Computed values

## delafossite PdCoO2 (R-3m), (11-20) surface, 4.3 Å film
GGA-PBEsol results
electron work function: 4.74 eV
experiment: PdCoO2 (R-3m): work function 7.8 eV (single crystal, (0001) face, scanning tunnelling microscopy)

## HfMoN<sub>2</sub> (#187), (11-20) face, 5.9-Å-thick slab
GGA-PBEsol results
electron work function: 3.98 eV

## palladosilicide (Pd<sub>2</sub>Si), (10-10) face, 5.6-Å-thick slab
GGA-PBEsol results
electron work function: 4.76 eV
experiment: Pd2Si (P-62m): work function 5.1 eV

## IrPtAu<sub>2</sub> (#187), (11-20) face, 8.3-Å-thick slab
GGA-PBE results
electron work function: 5.06 eV